Calculated properties

r²SCAN+rVV10 gives rock-salt ScP in Fm-3m a V/N of 18.7 Å³ per atom. In the lab, ScP (Fm-3m) shows a volume of 18.74 Å³/atom (diffraction). DFT (r2SCAN) predicts that CoPdZn2 in P4/mmm, #123 has a V/N of 13.1 Å³ per atom.